crystal	space group	system	functional	remark	result	experiment
TaNbCP	P-6m2, no. 187	(11-20) face, 8.1 Å thick layer	GGA-PBE	doubtful: the cells may differ in a second way, such as a distortion that only some of them made, so their differences needn't come from the stated change	mean distance to the nearest neighbour 2.203 Å; shortest distance between two atoms 1.999 Å	-
coesite (SiO2)	C2/c	neutral Li interstitial, 24-atom cell, O-rich	SevenNet-l3i5 (machine-learned potential)	-	formation energy 1.72 eV	-
ordered Hg0.5Zn0.5S	R3m, no. 160	(11-20) face, 4.0 Å thick layer	GGA-PBE	-	mean distance to the nearest neighbour 2.336 Å; distance between the film's outermost nuclei 2.581 Å; shortest distance between two atoms 2.270 Å	-
NbW2MoSe8	Pmm2, no. 25	neutral missing W atom (V_W) (site 1 of 2), supercell size: 24 atoms, reference: pure elements	GGA-PBEsol	doubtful: it includes the strain energy of another functional's geometry	formation energy 4.76 eV	-
α-Mg	-	(0001) face, 7.7 Å thick layer	rSCAN	doubtful: the k-mesh, or the interpolation on it, may be too coarse	density of states within about 0.2 eV of the Fermi level 0.375 states/eV per atom	-
W2SSe3	P3m1	Br substituting for S, 1 in 4	PET-OMat-S+D3(BJ) (machine-learned potential)	-	substitution energy 1.29 eV	-
Ga2NP	P3m1	(11-20) surface, 3.5 Å film	PBEsol+D3(BJ)	-	theoretical smallest direct gap 2.277 eV	-
Mn3Sn	P63/mmc	-	SevenNet-l3i5 (machine-learned potential)	-	volume 14.3 Å³/atom	volume = 15.77 Å³/atom (diffraction)